{"formula": "PbSi5C3Ge3", "sg": "P3m1", "xc": "optB88-vdW", "mean density of states in a window of roughly ±0.4 eV centred on E_F [states/eV per atom]": 0.259}
{"formula": "TaHf2N3", "sg": "P-6m2", "case": "on the lattice of TaNb2N3", "xc": "AM05", "mean density of states in a window of roughly ±0.2 eV centred on E_F [states/eV per atom]": 0.510}
{"formula": "Pb4SSeTe2", "sg": "Pmm2", "xc": "PBEsol", "formation energy per atom [eV/atom]": -0.43}
{"formula": "CdIn2SnO6", "sg": "P-3m1", "xc": "MACE-MPA-0+D3(BJ) (machine-learned potential)", "c44 [GPa]": 30.12, "VRH Poisson's ratio": 0.400}
{"formula": "Al4P3As", "sg": "R3m", "xc": "GFN1-xTB (tight binding)", "volume [Å^3/atom]": 21.5}
{"formula": "corundum V2O3", "case": "+2.4% [0001] uniaxial strain", "xc": "r2SCAN+rVV10", "remark": "doubtful", "mean density of states in a window of roughly ±0.2 eV centred on E_F [states/eV per atom]": 0.513, "spin polarization around the Fermi energy [%]": 36.97}
{"formula": "SnO2", "sg": "C2/c", "xc": "PBE", "electron band mass [m₀]": 0.28, "measured": "SnO2 (P42/mnm): electron mass 0.3 m_e (density-of-states)"}
{"formula": "In2GaP2As", "sg": "P3m1", "xc": "PBEsol", "volume [Å^3/atom]": 24.5}
{"formula": "CdMgCl4", "sg": "C2/m", "xc": "BLYP+D3", "G_VRH [GPa]": 16.74, "VRH Young's modulus [GPa]": 43.36}
{"formula": "C15 CaAl2", "sg": "Fd-3m", "case": "at a pressure of 0.5 GPa", "xc": "vdW-DF-cx", "volume [Å^3/atom]": 20.9, "measured": "CaAl2 (Fd-3m) at ambient pressure: volume 21.49 Å³/atom (diffraction)"}
{"formula": "In3AlPAs3", "sg": "P3m1", "xc": "PET-MAD-S 1.6 (machine-learned potential)", "volume [Å^3/atom]": 26.3}
{"formula": "TiTaRu2", "sg": "P4/mmm", "case": "at a pressure of 2 GPa", "xc": "MACE-MPA-0 (machine-learned potential)", "volume [Å^3/atom]": 15.0}
{"formula": "In2SeS", "case": "sheet, ε_biax = +3% in plane", "xc": "PBEsol", "remark": "doubtful", "electron affinity χ [eV]": 4.80}
{"formula": "Ti3HfCN3", "sg": "R3m", "xc": "PBE", "volume [Å^3/atom]": 10.3}
{"formula": "Mn2PdCdSb2", "sg": "Pm", "xc": "PBEsol", "remark": "doubtful: the cells may differ in a second way, such as a distortion that only some of them made, so their differences needn't come from the stated change", "mean density of states in a window of roughly ±0.4 eV centred on E_F [states/eV per atom]": 0.585, "spin polarization around the Fermi energy [%]": -1.79, "highest spin magnetic moment among all atomic sites [μB]": 3.516}
{"formula": "FeAuNi2", "sg": "R-3m", "xc": "SevenNet-0 (machine-learned potential)", "c44 [GPa]": 15.92, "VRH Poisson's ratio": 0.411, "polycrystalline longitudinal sound velocity [km/s]": 3.916, "v_t (polycrystal) [km/s]": 1.526, "θ_D^el [K]": 214.6}